DFT results

| crystal | space group | system | lab value | theory | calculated band gap [eV] |
|---|---|---|---|---|---|
| BaNiRuGe2 | I-4m2 | - | - | PBEsol | 0.00 |
| Mg6In2N | Fm-3m | (111) slab, film 20.4 angstroms in thickness | - | HSEsol | 0.00 |
| Ti3Pd4 | I4/mmm | (001) slab, film 10.2 angstroms in thickness | - | HSE06 | 0.00 |
| LaLuO3 | R-3 | (0001) surface, 10.2 Å film | bulk LaLuO3 (perovskite, Pnma): optical gap = 5.6 eV | r2SCAN | 2.10 |
| TiNiSnS3 | P2_1/m | 2D form, 2-layer-thick film | - | HSE06 | 0.00 |
| Y4Ga2O | I4/mmm | (100) slab, film 4.5 angstroms in thickness | - | HISS+SOC | 0.16 |
| orthorhombic platinum monosilicide | Pnma | (110) slab, film 7.6 angstroms in thickness | bulk PtSi (B31, Pnma): band gap = 0 eV (a metal, no gap) | WC | 0.00 |
| GdAu2Si2 | I4/mmm | (100) surface, 8.5 Å film | - | r2SCAN | 0.00 |
| Ca4Pt2Pd | R-3m | (10-11) slab, film 8.3 angstroms in thickness | - | MS1 | 0.00 |
| germanium(IV) oxide | Pnma | (100) slab, film 7.2 angstroms in thickness | bulk GeO2 (rutile, P42/mnm): band gap = 4.68 eV (10 K, optical absorption) | GW (G0W0 from r²SCAN) | 5.43 |
| TaNi5 | P2/m | - | - | AM05 | 0.00 |
| LaPdSi | I41md | (100) surface, 8.5 Å film | - | r2SCAN | 0.00 |
| V5RhPt4 | P4/mmm | (101) slab, film 10.6 angstroms in thickness | - | AM05 | 0.00 |
| PoHgSe2 | C2/m | - | - | MGGAC | 0.98 |
| Ag2HfCl6 | P-31m | sheet, 4 layers | - | HISS+SOC | 4.78 |
| BaRuIrGe2 | I-4m2 | - | - | PBEsol | 0.00 |
| ordered Ba0.5Ca1.5AuO2Cl | Pm | - | - | HSE06 | 3.82 |
| BaTeS3 | Pnma | (001) slab, film 11.0 angstroms in thickness | - | PBEsol | 1.79 |
| Ca2AgAuPb4 | P-4m2 | - | - | HSE06 | 0.00 |
| TlAsTe2 | R3m | (11-20) surface, 8.3 Å film | bulk TlAsTe2 (amorphous): optical gap = 0.62 eV (300 K) | HSE03 | 1.25 |
| Y2HfN3 | P-3m1 | - | - | HSE06 | 0.00 |
| wurtzite AlAs | P63mc | (11-20) surface, 6.0 Å film | bulk AlAs (phase not stated): band gap = 2.24 eV (4.2 K, indirect) | rSCAN | 1.35 |
| CsHO | Pnma | (010) slab, film 8.6 angstroms in thickness | - | HSE06 | 3.52 |
| Ba4SSe3 | R-3m | - | - | SOGGA | 1.88 |
| Sc3GeN | P4/mbm | (101) surface, 5.3 Å film | - | r2SCAN | 0.00 |
| CrSi2-type tantalum digermanide | - | - | band gap = 0 eV (C40, a metal, no gap) | HSE06 | 0.00 |
| ordered InP0.5As0.5 | Pmn2_1 | (010) slab, film 17.0 angstroms in thickness | - | HISS | 1.60 |
| Rb2ZrBr3Cl3 | Fmm2 | - | - | B3PW91 | 4.42 |
| Hf3N4 | C2/m | (001) surface, 10.8 Å film | bulk Hf3N4 (I-43d): band gap = 2.05 eV (soft X-ray absorption and emission spectroscopy) | PBEsol | 1.62 |
| Ta4PtNi | P4/mcc | (101) surface, 5.9 Å film | - | HSE06 | 0.00 |
| La3Ga4 | Immm | - | - | r2SCAN | 0.00 |
| Na2LiRhH6 | Fm-3m | (110) surface, 10.2 Å film | - | PBEsol | 2.74 |